DFT results

* CdBeF4 (I41/amd): HSE calculated minimum direct band gap 7.39 eV, calculated electronic band gap Eg with SOC included 7.35 eV
* HfGe2F8 (C2/m): r²SCAN+rVV10 formation energy per atom -3.01 eV per atom
* Pd6S (P-3m1): r²SCAN ⟨γ⟩_Wulff 0.88 J/m^2, largest {hkl} Wulff area fraction 45 %, equilibrium crystal shape (ECS) flatness 1.78, elongation of the equilibrium crystal shape 1
* LiMnPO4 (Imma): r²SCAN+U formation energy per atom -2.42 eV per atom
* chalcopyrite AgGaTe2: r²SCAN+rVV10 cell volume per atom 30.2 Å³ per atom [expt.: volume = 29.51 Å³/atom (diffraction)]
* MgBeSc2O5 (Pbam): r²SCAN density ρ 3.52 g/cm3, formation energy with respect to competing phases 54 meV/atom, atomization energy per atom 6.50 eV per atom
* TiTaAuB (Cmcm): r²SCAN density ρ 13.02 g/cm3, atomization energy per atom 6.21 eV per atom, DOS at EF 0.35 per eV per atom
* TiCuAg2 (P4/nmm): r²SCAN bulk modulus 118 GPa